DFT results

Compound & Symmetry & System & Functional & Remark & Result & experiment \\
\hline
FrRb2TaO4 & I-42m & - & LDA & - & heat of formation -2.5 eV/atom & - \\
Pb3Si5 & I-42m, tetragonal & - & PBEsol & - & volume per atom 27 Å³ per atom & - \\
LaHgHfP3 & P21/m & - & PBEsol & - & density of states within about 0.4 eV of the Fermi energy 0.250 states/eV per atom & - \\
BiScSb2S6 & R3m, rhombohedral & - & rVV10 & - & heat of formation -0.8 eV/atom & - \\
HfLuB4 & Pmmm, orthorhombic & - & PET-OMAD-S (machine-learned potential) & - & volume per atom 10 Å³ per atom & - \\
LaYMo2N6 & Pm, monoclinic & - & HSE06 & - & heat of formation -0.9 eV/atom & - \\
TmLa2O4I & P4/mmm & - & HSEsol & - & maximum local spin moment 1.974 Bohr magnetons & - \\
Cu2Zn3 & P-3m1, trigonal & - & LDA & - & density of states within about 0.2 eV of the Fermi energy 0.349 states/eV per atom & - \\
KSeAsS & Cc & - & HSE06 & - & incompressibility 11 GPa & - \\
Au & - & - & LDA (VWN) & - & density of states within about 0.4 eV of the Fermi energy 0.327 states/eV per atom & - \\
MoRh2 & Immm, orthorhombic & - & WC & - & heat of formation -0.2 eV/atom & - \\
GaAlO2 & R-3m & +1.2% uniaxial strain along [1-100] & r²SCAN+D4 & - & density of states within about 0.2 eV of the Fermi energy 0.011 states/eV per atom & - \\
CsLuO2 & P63/mmc, hexagonal & - & r²SCAN & - & min. optical phonon freq. at Γ (imag. as negative) 34.65 cm⁻¹; average high-frequency dielectric constant 3.934; isotropically averaged refractive index n(λ → ∞) 1.983; refractive index difference ne − no -0.048 & - \\
FrOsF6 & R-3m, rhombohedral & - & optB86b-vdW+SOC & - & calculated band gap 0.9 eV & - \\
NbAu & Cmme, orthorhombic & - & r²SCAN+SOC & - & density of states within about 0.2 eV of the Fermi energy 0.642 states/eV per atom; mean Fermi speed 5.119 10⁵ m/s & - \\
Rb2SrCd2S4 & C2/m, monoclinic & +2% biaxial strain in the (001) plane & DD-RSH-CAM & - & calculated band gap 3.5 eV & - \\
LaNiGa3 & I4mm, tetragonal & - & MACE-MPA-0 (machine-learned potential) & - & volume per atom 19 Å³ per atom & - \\
Hf2CO & I41/amd & - & PBEsol & - & density of states within about 0.2 eV of the Fermi energy 0.291 states/eV per atom; polycrystalline shear modulus in the Voigt-Reuss-Hill approximation 140.9 GPa; E_Hill 351.5 GPa; elastic stiffness coefficient c11 563.2 GPa; elastic stiffness coefficient c12 98.02 GPa; elastic stiffness coefficient c13 92.49 GPa & - \\
BaInP & P3m1, trigonal & - & PBEsol & - & min. optical phonon freq. at Γ (imag. as negative) 92.05 cm⁻¹ & - \\
SrMgYWO6 & Cm, monoclinic & on the lattice of CaMgYWO6 & MACE-MPA-0 (machine-learned potential) & - & min. optical phonon freq. at Γ (imag. as negative) 97.22 cm⁻¹ & - \\
VRhSb & F-43m, cubic & at 2.5 GPa & PBEsol+DMFT & - & largest persistent d-electron local moment in the paramagnet 1.190 Bohr magnetons; max. instantaneous d moment 2.213 Bohr magnetons; QP mass enhancement 2.089 & - \\
MgWSe4 & C2/c, monoclinic & - & SCAN+rVV10 & - & heat of formation -0.5 eV/atom & - \\
ordered GeS0.5Se0.5Te & Pm, monoclinic & - & r²SCAN+rVV10 & - & heat of formation -0.1 eV/atom & - \\
L12 NbZn3 & Pm-3m, cubic & - & HSE06 & - & volume per atom 15 Å³ per atom & volume = 15.22 Å³/atom (diffraction) \\
ordered Hf0.75Ti0.25RhP & P-43m, cubic & - & HSE06 & - & heat of formation -1.2 eV/atom & - \\
Na3ReO4 & I-42m, tetragonal & - & PBEsol & - & polycrystalline shear modulus in the Voigt-Reuss-Hill approximation 20.46 GPa; E_Hill 53.27 GPa; elastic stiffness coefficient c11 120.3 GPa; elastic stiffness coefficient c12 34.78 GPa; elastic stiffness coefficient c13 28.42 GPa & - \\
Ta2Al5Co & Cmmm & - & PBEsol & not the ground state & incompressibility 144 GPa & - \\
Ti2SSe3 & P-1 & - & r²SCAN+rVV10 & without LO-TO splitting & ω_max(Γ) 353 cm⁻¹ & - \\
Na2PdH6 & Fm-3m, cubic & +3% uniaxial strain along [001], other dimensions held & r²SCAN & - & mean nearest-neighbor separation 1.837 Å; shortest bond length from H to its first coordination sphere 1.624 Å; first-shell H bond distance (max.) 1.624 Å & - \\
AlAgZn & P-6m2, hexagonal & - & AM05 & - & density of states within about 0.2 eV of the Fermi energy 0.402 states/eV per atom & - \\
MgNi2Ga & P4/mmm, tetragonal & - & vdW-DF2 & - & direction-averaged ρλ 8.129 10⁻¹⁶ Ω m²; resistivity–mean free path product in the basal plane 7.741 10⁻¹⁶ Ω m²; product of resistivity and electron mean free path along the c direction 9.036 10⁻¹⁶ Ω m²; Voigt-Reuss-Hill Poisson ratio ν_VRH 0.351 & - \\
CaZr2Co2 & I4/mmm, tetragonal & - & HISS & - & volume per atom 20 Å³ per atom & - \\